DFT results

## HfSnTe4 (Imma)
DFT-PBE results
electronic density of states near the Fermi level (within about 0.4 eV): 0.475 states/eV per atom

## C$_{3}$Ge$_{5}$ (P3m1), at 12 GPa
SevenNet-0 (machine-learned potential) results
volume: 13 Å³/atom

## orthorhombic NiSiTi (Pnma), -1.5% biaxial strain in the (010) plane
SevenNet-l3i5 (machine-learned potential) results
strain energy E$_{s}$: 3.517 meV per atom
mean in-plane stress (negative in compression): -2.929 GPa

## MgO$_{6}$Si$_{2}$Zn (R3)
DFT-PBEsol results
volume: 9 Å³/atom

## SSeSn$_{2}$ (R$\bar{3}$m), on the lattice of Ge2SSe
DFT-r2SCAN results
average nearest-neighbour interatomic distance: 2.731 Å
average distance from the Sn site to its 6 nearest neighbors: 2.753 Å

## Ba$_{2}$CuO$_{6}$Te (I4/mmm)
SevenNet-0 (machine-learned potential) results
enthalpy of formation: -1.8 eV atom⁻¹

## GaNbC2 (P63mc)
DFT-r2SCAN results
hole effective mass (harmonic mean over directions): 0.712 mₑ

## Ge$_{3}$Sn (P$\bar{4}$m2), +1% biaxial strain in the (100) plane
WC results
electronic density of states near the Fermi level (within about 0.2 eV): 0.075 states/eV per atom

## GeO$_{6}$PbSiSr (Pmmm), +3% biaxial strain in the (001) plane
HSE06+D3(BJ) results
remark: doubtful: the step to a band edge, which was taken from another method's bands, may not hold here
calculated smallest valence-to-conduction band gap at the same k-point: 2.045 eV

## FeGeLa (P$\bar{6}$2m), on the lattice of ScFeGe
PW91 results
electronic density of states near the Fermi level (within about 0.2 eV): 1.189 states/eV per atom
spin polarization near the Fermi level: -51.71 %
maximum site-projected spin moment: 1.145 Bohr magnetons

## TiW2N3 (I4/mmm)
DFT-r2SCAN results
electronic density of states near the Fermi level (within about 0.2 eV): 0.438 states/eV per atom

## Sr2CaMoO6 (Fm-3m)
DFT (LDA) results
enthalpy of formation: -3.1 eV atom⁻¹

## MgCd5S3Se3 (P3m1), -1% biaxial strain in the (0001) plane
PET-OMAD-S (machine-learned potential) results
volume: 26 Å³/atom

## GaSb
DFT-PBE results
empirically predicted hardness H$_{V}$: 4.310 GPa
longitudinal sound velocity v$_{l}$ (polycrystalline): 3.976 km s⁻¹
polycrystalline transverse sound velocity: 2.320 km s⁻¹
elastic Debye temperature θ$_{D}$: 246.6 K
lab value: Knoop hardness = 4.41 GPa, longitudinal speed of sound = 4.26 km/s (298 K), transverse speed of sound = 2.52 km/s, Debye temperature = 269 K

## BiInO$_{2}$Te (I4mm)
SevenNet-l3i5 (machine-learned potential) results
volume: 20 Å³/atom

## GeSi (Imm2), -2% biaxial strain in the (001) plane
SevenNet-0 (machine-learned potential) results
strain energy E$_{s}$: 7.090 meV per atom
mean in-plane stress (negative in compression): -2.601 GPa

## alpha-Bi2O3 (P21/c), +3% biaxial strain in the (010) plane, other dimensions held
DFT-PBEsol results
hole effective mass (harmonic mean over directions): 1.251 mₑ
strain energy E$_{s}$: 14.23 meV per atom
mean in-plane stress (negative in compression): 4.641 GPa

## HNdS (P4/nmm)
SevenNet-0 (machine-learned potential) results
bulk modulus B$_{0}$: 90 GPa

## rhombohedral S$_{2}$W, +2% uniaxial strain along [0001], other dimensions held
DFT (LDA) results
hole effective mass (harmonic mean over directions): 0.693 mₑ
strain energy E$_{s}$: 0.811 meV per atom
uniaxial stress (tension positive): 0.710 GPa
lab value: S2W (single-layer 2H, P63/mmc): hole mass = 0.45 m_e (monolayer, doped, 85 K, ARPES)

## InGaAl2Sb4 (P-4m2), +2% uniaxial strain along [110], other dimensions held
DFT-PBE results
strain energy E$_{s}$: 2.652 meV per atom
uniaxial stress (tension positive): 1.364 GPa

## AlAs$_{3}$In$_{2}$ (I$\bar{4}$m2)
DFT-PBEsol results
volume: 26 Å³/atom

## FeNi$_{2}$Pt$_{3}$ (P2/m)
WC results
net magnetization: 0.9 Bohr magnetons per atom

## RuNi (P4/mmm)
MACE-MPA-0 (machine-learned potential) results
volume: 12 Å³/atom

## S$_{6}$Sn$_{2}$Ta (P$\bar{3}$m1), at 3 GPa
rev-vdW-DF2 results
volume: 20 Å³/atom

## RbAgIn2Br8 (P-1), at 4 GPa
HSE06@PBE results
calculated smallest valence-to-conduction band gap at the same k-point: 2.124 eV

## CsCl-type CuSc
DFT-r2SCAN results
electronic density of states near the Fermi level (within about 0.2 eV): 0.620 states/eV per atom
average Fermi velocity: 5.490 10⁵ m/s

## HfO$_{8}$Si$_{2}$Ta (C2/m)
PBE+D3(BJ) results
G$_{VRH}$: 30.54 GPa
E$_{VRH}$: 78.90 GPa
ν$_{H}$: 0.291

## Ga$_{4}$InP$_{5}$ (R3m), at 1 GPa
CHGNet 0.3.0 (machine-learned potential) results
volume: 21 Å³/atom

## LiNa$_{3}$S$_{4}$ (P$\bar{3}$m1), +1.2% biaxial strain in the (0001) plane
HSE06@PBE results
calculated smallest valence-to-conduction band gap at the same k-point: 2.469 eV

## NbO$_{6}$RuTa (C2/m)
DFT-PBEsol results
average distance from the Ru site to its 6 nearest neighbors: 2.038 Å

## HfN$_{2}$Zr (P$\bar{6}$m2)
vdW-DF-C09 results
calculated band gap E$_{g}$: 0.0 eV

## Mo$_{2}$NbSi$_{4}$Zr (Pmmm)
DFT-PBEsol results
crystal density: 6.643 g cm⁻³
average nearest-neighbour interatomic distance: 2.565 Å
lattice constant a: 3.439 Å
b: 4.610 Å
c-axis length: 7.702 Å
average distance from the Mo site to its 12 nearest neighbors: 2.819 Å